Tl2BC2 (I4/mmm); PET-MAD-S 1.6 (machine-learned potential); C$_{44}$ 15.65 GPa
MgCu4O5 (I-4); MACE-MPA-0 (machine-learned potential); C$_{44}$ 36.33 GPa
wurtzite indium mononitride (P6$_3$mc, #186); PET-OMAD-S+D3(BJ) (machine-learned potential); C$_{44}$ 44.35 GPa; ν$_{VRH}$ 0.340; empirically estimated Vickers hardness 7.501 GPa; speed of sound (longitudinal, polycrystalline) 5.395 km/s; shear sound speed (polycrystalline) 2.659 km/s; Θ$_D$ (elastic) 358.6 K; vs expt.: nanoindentation hardness 8.8 GPa (295 K, nanoindentation on the basal faces), Debye temperature 660 K (298 K); InN (P63mc): C44 55 GPa (film, grazing-incidence inelastic x-ray scattering)
ordered GaP$_{0.5}$As$_{0.5}$ (P3m1, #156), using the Al$_2$PAs cell parameters; PET-OMat-S (machine-learned potential); C$_{44}$ 35.23 GPa; ν$_{VRH}$ 0.245; speed of sound (longitudinal, polycrystalline) 5.190 km/s; shear sound speed (polycrystalline) 3.017 km/s; Θ$_D$ (elastic) 354.8 K
ordered In$_{0.5}$Al$_{0.5}$N (P3m1, #156); PET-OMAD-S (machine-learned potential); C$_{44}$ 58.79 GPa
Sr$_2$GaSbO$_6$ (P4/mmm, #123), using the Ba$_2$GaSbO$_6$ cell parameters; MACE-MPA-0 (machine-learned potential); C$_{44}$ 63.97 GPa; ν$_{VRH}$ 0.215; speed of sound (longitudinal, polycrystalline) 5.694 km/s; shear sound speed (polycrystalline) 3.429 km/s; Θ$_D$ (elastic) 469.7 K
Rb$_2$Sn$_2$O$_5$ (P4/mmm, #123); SevenNet-l3i5 (machine-learned potential); C$_{44}$ 31.77 GPa; ν$_{VRH}$ 0.289
Al$_5$NP$_2$As$_2$ (R3m, #160); MACE-MPA-0 (machine-learned potential); C$_{44}$ 32.94 GPa; ν$_{VRH}$ 0.388; empirically estimated Vickers hardness 3.314 GPa; speed of sound (longitudinal, polycrystalline) 6.263 km/s; shear sound speed (polycrystalline) 2.678 km/s; Θ$_D$ (elastic) 334.4 K
ordered InP$_{0.5}$Sb$_{0.5}$ (R3m, #160); PET-MAD-S 1.6 (machine-learned potential); C$_{44}$ 21.17 GPa
InGa4As2Sb3 (I-4m2); PBEsol (remark: doubtful); C$_{44}$ 36.89 GPa; ν$_{VRH}$ 0.279; empirically estimated Vickers hardness 4.285 GPa; speed of sound (longitudinal, polycrystalline) 4.089 km/s; shear sound speed (polycrystalline) 2.265 km/s; Θ$_D$ (elastic) 249.5 K
MgAuSn (F$\bar{4}$3m, #216), using the MgCuSn cell parameters; PBE+D3(BJ); C$_{44}$ 43.39 GPa; ν$_{VRH}$ 0.370; speed of sound (longitudinal, polycrystalline) 4.383 km/s; shear sound speed (polycrystalline) 1.990 km/s; Θ$_D$ (elastic) 246.4 K
Mg3Sn2O5 (I4/mmm); PBE; C$_{44}$ -2.68 GPa
ScGaAl$_2$O$_6$ (R3, #146); MACE-MPA-0+D3(BJ) (machine-learned potential); C$_{44}$ 97.45 GPa; ν$_{VRH}$ 0.289; speed of sound (longitudinal, polycrystalline) 8.733 km/s; shear sound speed (polycrystalline) 4.758 km/s; Θ$_D$ (elastic) 743.2 K
fcc iridium (Fm$\bar{3}$m, #225); PW91; C$_{44}$ 253.8 GPa; vs expt.: C44 256 GPa (single crystal, 300 K)
PbSiGe$_2$ (P$\bar{4}$m2, #115), using the SnSiGe$_2$ cell parameters; SevenNet-l3i5 (machine-learned potential); C$_{44}$ 22.13 GPa; ν$_{VRH}$ 0.388; speed of sound (longitudinal, polycrystalline) 4.165 km/s; shear sound speed (polycrystalline) 1.780 km/s; Θ$_D$ (elastic) 204.3 K
trigonal tellurium; AM05; C$_{44}$ 44.83 GPa; ν$_{VRH}$ 0.214; speed of sound (longitudinal, polycrystalline) 3.093 km/s; shear sound speed (polycrystalline) 1.866 km/s; Θ$_D$ (elastic) 193.0 K; vs expt.: C44 30.94 GPa (trigonal, single crystal, 298 K), Poisson's ratio 0.33 (hexagonal), longitudinal speed of sound 2610 m/s, or 2.61 km/s, transverse speed of sound 1.41 km/s (polycrystal, 98% dense, ultrasonic pulse-echo), Debye temperature 153 K (low-temperature value)
RuCoNi (I4mm, #107); MACE-MPA-0 (machine-learned potential); C$_{44}$ 148.6 GPa; ν$_{VRH}$ 0.274; speed of sound (longitudinal, polycrystalline) 6.208 km/s; shear sound speed (polycrystalline) 3.464 km/s; Θ$_D$ (elastic) 501.3 K
CoCu (P4/nmm); PET-OMat-S (machine-learned potential); C$_{44}$ 101.9 GPa; ν$_{VRH}$ 0.315; speed of sound (longitudinal, polycrystalline) 5.316 km/s; shear sound speed (polycrystalline) 2.761 km/s; Θ$_D$ (elastic) 409.5 K
B1 zirconium(III) nitride; PBE; C$_{44}$ 117.7 GPa; ν$_{VRH}$ 0.254; speed of sound (longitudinal, polycrystalline) 7.926 km/s; shear sound speed (polycrystalline) 4.555 km/s; Θ$_D$ (elastic) 656.0 K; vs expt.: C44 138 GPa (295 K, neutron scattering), Poisson's ratio 0.25, Debye temperature 515 K (B1, calorimetric, computed per mole of metal atoms only, low-temperature specific heat)
Li$_4$CuF$_5$ (I4/mmm, #139); SevenNet-l3i5 (machine-learned potential); C$_{44}$ 22.82 GPa
Ti$_5$C$_2$N$_3$ (I4/mmm, #139); PET-OMat-S (machine-learned potential); C$_{44}$ 172.6 GPa
diantimony tritelluride (Sb$_2$Te$_3$) (R$\bar{3}$m, #166); PBE+D3(BJ); C$_{44}$ 38.13 GPa
HfSi$_5$C$_5$Sn (P3m1, #156); PET-OMat-S (machine-learned potential); C$_{44}$ 99.21 GPa; ν$_{VRH}$ 0.186; speed of sound (longitudinal, polycrystalline) 7.769 km/s; shear sound speed (polycrystalline) 4.827 km/s; Θ$_D$ (elastic) 670.8 K
argutite (germanium(IV) oxide); LDA; C$_{44}$ 148.3 GPa; ν$_{VRH}$ 0.276; speed of sound (longitudinal, polycrystalline) 8.470 km/s; shear sound speed (polycrystalline) 4.710 km/s; Θ$_D$ (elastic) 740.1 K; vs expt.: C44 161.5 GPa (rutile structure, 298 K), Poisson's ratio 0.256 (rutile, 293 K, Hill average of single-crystal elastic constants, ultrasonic pulse), longitudinal speed of sound 8.56 km/s (rutile, 298 K), transverse speed of sound 4.902 km/s (rutile, 293 K, Hill average of single-crystal elastic constants, ultrasonic pulse), Debye temperature 870 K (tetragonal)